PET-OMAD-S (machine-learned potential) run on Mg2YAl [Fm-3m] (remark: without LO-TO splitting) finished: maximum zone-center phonon frequency (no LO-TO splitting) = 255 cm⁻¹
MACE-MPA-0 (machine-learned potential) run on PdCo3Fe [P2_1/m] (remark: without LO-TO splitting) finished: maximum zone-center phonon frequency (no LO-TO splitting) = 217 cm⁻¹
MACE-MPA-0 (machine-learned potential) run on Cr2Ru3Rh3Cd4 [Pmmm] (remark: without LO-TO splitting) finished: maximum zone-center phonon frequency (no LO-TO splitting) = 257 cm⁻¹
DFT (r2SCAN) run on SiGe [P-6m2], +0.75% biaxial strain in the (10-10) plane (remark: without LO-TO splitting) finished: maximum zone-center phonon frequency (no LO-TO splitting) = 460 cm⁻¹ [measured: Si0.5Ge0.5 (diamond-type random alloy, Fd-3m): highest zone-centre phonon = 490 cm⁻¹ (film, 300 K, Raman scattering)]
PET-OMAD-S (machine-learned potential) run on RbInBiH [R3m] (remark: without LO-TO splitting) finished: maximum zone-center phonon frequency (no LO-TO splitting) = 1350 cm⁻¹
PET-OMat-S (machine-learned potential) run on MnFe3Co3Pt [P4mm] (remark: not the ground state; without LO-TO splitting) finished: maximum zone-center phonon frequency (no LO-TO splitting) = 284 cm⁻¹
SevenNet-l3i5 (machine-learned potential) run on Cu6NiGe [P-6m2] (remark: without LO-TO splitting) finished: maximum zone-center phonon frequency (no LO-TO splitting) = 258 cm⁻¹
DFT (PBEsol) run on NpAl3 [Pm-3m], +4.5% uniaxial strain along [110], other dimensions held (remark: not the ground state; without LO-TO splitting) finished: maximum zone-center phonon frequency (no LO-TO splitting) = 267 cm⁻¹